At the DFT (PBE) level, RuIr [P4/mmm] shows a DOS within ~0.2 eV of E_F of 0.948 states/eV per atom and a ⟨v_F⟩ of 6.691 10⁵ m/s.

According to DFT-LDA, PbAl2HfO6 [P4/mmm] has a calculated lowest direct band-gap energy E_dir of 2.951 eV.

At the DFT (PBEsol) level, Fe3Co2Pt [P2/m] shows a DOS within ~0.2 eV of E_F of 0.758 states/eV per atom, a spin polarization near E_F of -51.17 % and a largest local spin magnetic moment μ_spin of 2.716 μB.

According to PBE+D3(BJ), VPtTe4 [P2/m] has an enthalpy of formation of -0.3 eV atom⁻¹.

According to DFT (PBE), K4As3 [Cmcm] has a DOS within ~0.4 eV of E_F of 0.279 states/eV per atom.

At the HSE06@PBE level, MoSeTe [R3m] shows a calculated lowest direct band-gap energy E_dir of 1.797 eV.

According to DFT (PBEsol), ScAlO3 [R3] (R3 ordered phase, 71% dissimilar pairs) has an atomic volume of 10 Å^3/atom. In the lab, ScAlO3 (Pnma) shows a volume of 9.30 Å³/atom (283 K, diffraction).

According to DFT (PBEsol), δ-WN (uniaxially strained by -0.75% along [11-20]) has a calculated energy gap of 0.0 eV.

At the PET-MAD-S 1.6 (machine-learned potential) level, Na4AuBiS4 [C2/m] (-1.2% uniaxial strain along [010]) shows an energy relative to the unstrained structure of 0.798 meV per atom and a uniaxial stress (tension positive) of -0.884 GPa.

According to r2SCAN meta-GGA, fluorite-type CoSi2 [Fm-3m] (at a pressure of 12 GPa) has a lowest zone-center optical phonon frequency (negative if imaginary) of 377.5 cm^-1.

According to HSEsol, CaMn2Sb2 [P-3m1] has a largest local spin magnetic moment μ_spin of 4.311 μB. As measured, it has an ordered moment of 3.38 μB (for Mn, by neutron diffraction, on a powder, where another study found 2.8 μB).

According to DFT (PBEsol), InSb [Immm] has an atomic volume of 26 Å^3/atom. Experiment gives InSb (F-43m) a volume of 33.85 Å³/atom (diffraction).

According to DFT (PBEsol), KLaHf2O6 [Amm2] has a largest O–ligand distance in the first coordination shell of 2.082 Å.

At the DFT (PBE) level, Nb4AlN5 [C2/m] ((100) plane strained biaxially by -1%) (remark: doubtful) shows an energy relative to the unstrained structure of 2.211 meV per atom.

According to DFT (PBE), Fe2Pt3Ni3 [Pmm2] has a DOS within ~0.2 eV of E_F of 0.834 states/eV per atom, a spin polarization near E_F of -55.71 % and a largest local spin magnetic moment μ_spin of 3.041 μB.

At the DFT (PBE) level, YScAl2O6 [P2_1/c] shows an atomic volume of 12 Å^3/atom.